Task: estimate the r2SCAN result for Ga5Lu3Ni (P-62m) (remark: metallic, and in good metals electrons carry most of the heat).
Answer: electronic thermal conductivity by Wiedemann Franz at 300 K 26 W/(m K), bulk over shear modulus 1.37, longitudinal sound speed 4.51 km/s, transverse sound speed 2.75 km/s, mean sound speed 3.04 km/s, Debye temperature 345 K and minimum lattice thermal conductivity 0.81 W/(m K)

Q: What does r2SCAN give for CaPt3P (P4mm) (remark: metallic, and in good metals electrons carry most of the heat)?
A: The electronic thermal conductivity by Wiedemann Franz at 300 K is 27 W/(m K), the bulk over shear modulus is 2.63, the longitudinal sound speed is 4.35 km/s, the transverse sound speed is 2.19 km/s, the mean sound speed is 2.45 km/s, the Debye temperature is 281 K and the minimum lattice thermal conductivity is 0.72 W/(m K).

Task: estimate the r2SCAN result for Au2MgYZn2 (P-3m1) (remark: metallic, and in good metals electrons carry most of the heat).
Answer: electronic thermal conductivity by Wiedemann Franz at 300 K 43 W/(m K), bulk over shear modulus 2.69, longitudinal sound speed 3.84 km/s, transverse sound speed 1.91 km/s, mean sound speed 2.15 km/s, Debye temperature 240 K and minimum lattice thermal conductivity 0.60 W/(m K)

Task: estimate the r2SCAN result for gamma-BeCu (remark: metallic, and in good metals electrons carry most of the heat).
Answer: electronic thermal conductivity by Wiedemann Franz at 300 K 190 W/(m K), bulk over shear modulus 1.93, longitudinal sound speed 6.46 km/s, transverse sound speed 3.57 km/s, mean sound speed 3.98 km/s, Debye temperature 559 K and minimum lattice thermal conductivity 1.7 W/(m K)

Task: estimate the r2SCAN result for C2GaTa4Zn (P-6m2) (remark: metallic, and in good metals electrons carry most of the heat).
Answer: electronic thermal conductivity by Wiedemann Franz at 300 K 26 W/(m K), bulk over shear modulus 1.75, longitudinal sound speed 5.24 km/s, transverse sound speed 2.98 km/s, mean sound speed 3.32 km/s, Debye temperature 407 K and minimum lattice thermal conductivity 1.1 W/(m K)

Task: estimate the r2SCAN result for ordered ScMg0.5Zn1.5 (P-3m1) (remark: metallic, and in good metals electrons carry most of the heat).
Answer: electronic thermal conductivity by Wiedemann Franz at 300 K 23 W/(m K), bulk over shear modulus 1.61, longitudinal sound speed 5.36 km/s, transverse sound speed 3.12 km/s, mean sound speed 3.46 km/s, Debye temperature 394 K and minimum lattice thermal conductivity 0.94 W/(m K)

Task: estimate the r2SCAN result for Ho2Ni2Pb (Cmmm) (remark: metallic, and in good metals electrons carry most of the heat).
Answer: electronic thermal conductivity by Wiedemann Franz at 300 K 31 W/(m K), bulk over shear modulus 2.79, longitudinal sound speed 3.41 km/s, transverse sound speed 1.68 km/s, mean sound speed 1.89 km/s, Debye temperature 206 K and minimum lattice thermal conductivity 0.51 W/(m K)

Q: What does r2SCAN give for SrNiSnGe2 (I4mm) (remark: metallic, and in good metals electrons carry most of the heat)?
A: The electronic thermal conductivity by Wiedemann Franz at 300 K is 40 W/(m K), the bulk over shear modulus is 2.17, the longitudinal sound speed is 4.33 km/s, the transverse sound speed is 2.32 km/s, the mean sound speed is 2.59 km/s, the Debye temperature is 280 K and the minimum lattice thermal conductivity is 0.66 W/(m K).

Task: estimate the r2SCAN result for MgPdPt4Sb (P4/mmm) (remark: metallic, and in good metals electrons carry most of the heat).
Answer: electronic thermal conductivity by Wiedemann Franz at 300 K 72 W/(m K), bulk over shear modulus 2.62, longitudinal sound speed 4.33 km/s, transverse sound speed 2.17 km/s, mean sound speed 2.44 km/s, Debye temperature 283 K and minimum lattice thermal conductivity 0.73 W/(m K)

Task: estimate the r2SCAN result for Zr3C2As (P63/mmc) (remark: metallic, and in good metals electrons carry most of the heat).
Answer: electronic thermal conductivity by Wiedemann Franz at 300 K 26 W/(m K), bulk over shear modulus 1.51, longitudinal sound speed 7.23 km/s, transverse sound speed 4.28 km/s, mean sound speed 4.74 km/s, Debye temperature 569 K and minimum lattice thermal conductivity 1.4 W/(m K)

Q: What does r2SCAN give for Ti3SiC2 (P63/mmc) (remark: metallic, and in good metals electrons carry most of the heat)?
A: The electronic thermal conductivity by Wiedemann Franz at 300 K is 39 W/(m K), the bulk over shear modulus is 1.31, the longitudinal sound speed is 9.31 km/s, the transverse sound speed is 5.73 km/s, the mean sound speed is 6.32 km/s, the Debye temperature is 822 K and the minimum lattice thermal conductivity is 2.2 W/(m K).
In experiments on Ti3SiC2 (P63/mmc), the longitudinal speed of sound is 9100 m/s, or 9.1 km/s (312 MAX phase), the transverse speed of sound is 5.613 km/s (polycrystal, ultrasonic pulse-echo), the mean speed of sound is 6.2 km/s (polycrystal) and the Debye temperature is 620 K (calorimetric, T^3 term of the heat capacity).

Task: estimate the r2SCAN result for Au4Hf (I4/m) (remark: metallic, and in good metals electrons carry most of the heat).
Answer: electronic thermal conductivity by Wiedemann Franz at 300 K 43 W/(m K), bulk over shear modulus 4.27, longitudinal sound speed 3.44 km/s, transverse sound speed 1.45 km/s, mean sound speed 1.64 km/s, Debye temperature 187 K and minimum lattice thermal conductivity 0.52 W/(m K)

Task: estimate the r2SCAN result for C2Hf8N3 (C2/m) (remark: metallic, and in good metals electrons carry most of the heat).
Answer: electronic thermal conductivity by Wiedemann Franz at 300 K 14 W/(m K), bulk over shear modulus 1.80, longitudinal sound speed 5.17 km/s, transverse sound speed 2.92 km/s, mean sound speed 3.25 km/s, Debye temperature 396 K and minimum lattice thermal conductivity 1.0 W/(m K)

Task: estimate the r2SCAN+rVV10 result for Ag2BaLaSb2 (P-3m1) (remark: metallic, and in good metals electrons carry most of the heat).
Answer: electronic thermal conductivity by Wiedemann Franz at 300 K (r2SCAN) 6.0 W/(m K), bulk over shear modulus 1.89, longitudinal sound speed 3.70 km/s, transverse sound speed 2.06 km/s, mean sound speed 2.30 km/s, Debye temperature 223 K and minimum lattice thermal conductivity 0.46 W/(m K)

Task: estimate the r2SCAN result for Au2LaZn3 (P6/mmm) (remark: metallic, and in good metals electrons carry most of the heat).
Answer: electronic thermal conductivity by Wiedemann Franz at 300 K 22 W/(m K), bulk over shear modulus 2.67, longitudinal sound speed 3.76 km/s, transverse sound speed 1.88 km/s, mean sound speed 2.11 km/s, Debye temperature 235 K and minimum lattice thermal conductivity 0.58 W/(m K)

Task: estimate the r2SCAN result for HfYZn2 (P4/mmm) (remark: metallic, and in good metals electrons carry most of the heat).
Answer: electronic thermal conductivity by Wiedemann Franz at 300 K (PBEsol) 14 W/(m K), bulk over shear modulus 1.98, longitudinal sound speed 4.28 km/s, transverse sound speed 2.35 km/s, mean sound speed 2.62 km/s, Debye temperature 288 K and minimum lattice thermal conductivity 0.68 W/(m K)

Task: estimate the r2SCAN result for AsCHfTi (P6_3mc) (remark: metallic, and in good metals electrons carry most of the heat).
Answer: electronic thermal conductivity by Wiedemann Franz at 300 K 16 W/(m K), bulk over shear modulus 1.69, longitudinal sound speed 5.96 km/s, transverse sound speed 3.42 km/s, mean sound speed 3.80 km/s, Debye temperature 463 K and minimum lattice thermal conductivity 1.2 W/(m K)

Q: What does r2SCAN give for Li5Ni3N3 (P-62m) (remark: metallic, and in good metals electrons carry most of the heat)?
A: The electronic thermal conductivity by Wiedemann Franz at 300 K (PBEsol) is 220 W/(m K), the bulk over shear modulus is 1.63, the longitudinal sound speed is 6.70 km/s, the transverse sound speed is 3.89 km/s, the mean sound speed is 4.32 km/s, the Debye temperature is 572 K and the minimum lattice thermal conductivity is 1.6 W/(m K).

Q: What does r2SCAN give for GaHf4P (I422) (remark: metallic, and in good metals electrons carry most of the heat)?
A: The electronic thermal conductivity by Wiedemann Franz at 300 K is 24 W/(m K), the bulk over shear modulus is 1.40, the longitudinal sound speed is 4.79 km/s, the transverse sound speed is 2.90 km/s, the mean sound speed is 3.20 km/s, the Debye temperature is 360 K and the minimum lattice thermal conductivity is 0.84 W/(m K).

Q: What does r2SCAN give for Al4Nb2Y (I4/mmm) (remark: metallic, and in good metals electrons carry most of the heat)?
A: The electronic thermal conductivity by Wiedemann Franz at 300 K is 29 W/(m K), the bulk over shear modulus is 1.46, the longitudinal sound speed is 6.84 km/s, the transverse sound speed is 4.09 km/s, the mean sound speed is 4.53 km/s, the Debye temperature is 510 K and the minimum lattice thermal conductivity is 1.2 W/(m K).

Q: What does r2SCAN give for Cu2Si2Y (I4/mmm) (remark: metallic, and in good metals electrons carry most of the heat)?
A: The electronic thermal conductivity by Wiedemann Franz at 300 K is 74 W/(m K), the bulk over shear modulus is 1.57, the longitudinal sound speed is 6.31 km/s, the transverse sound speed is 3.70 km/s, the mean sound speed is 4.11 km/s, the Debye temperature is 490 K and the minimum lattice thermal conductivity is 1.2 W/(m K).

Task: estimate the r2SCAN result for NSc2Si2Y2 (I4/mmm) (remark: metallic, and in good metals electrons carry most of the heat).
Answer: electronic thermal conductivity by Wiedemann Franz at 300 K 6.8 W/(m K), bulk over shear modulus 1.49, longitudinal sound speed 6.87 km/s, transverse sound speed 4.09 km/s, mean sound speed 4.53 km/s, Debye temperature 499 K and minimum lattice thermal conductivity 1.1 W/(m K)

Q: What does r2SCAN give for CoSe2Ti6 (P-62m) (remark: metallic, and in good metals electrons carry most of the heat)?
A: The electronic thermal conductivity by Wiedemann Franz at 300 K is 14 W/(m K), the bulk over shear modulus is 1.76, the longitudinal sound speed is 6.53 km/s, the transverse sound speed is 3.71 km/s, the mean sound speed is 4.13 km/s, the Debye temperature is 494 K and the minimum lattice thermal conductivity is 1.3 W/(m K).

Task: estimate the r2SCAN result for ordered Hf0.5Zr0.5Ni2Al (P-6m2) (remark: metallic, and in good metals electrons carry most of the heat).
Answer: electronic thermal conductivity by Wiedemann Franz at 300 K 33 W/(m K), bulk over shear modulus 2.37, longitudinal sound speed 5.64 km/s, transverse sound speed 2.93 km/s, mean sound speed 3.28 km/s, Debye temperature 402 K and minimum lattice thermal conductivity 1.1 W/(m K)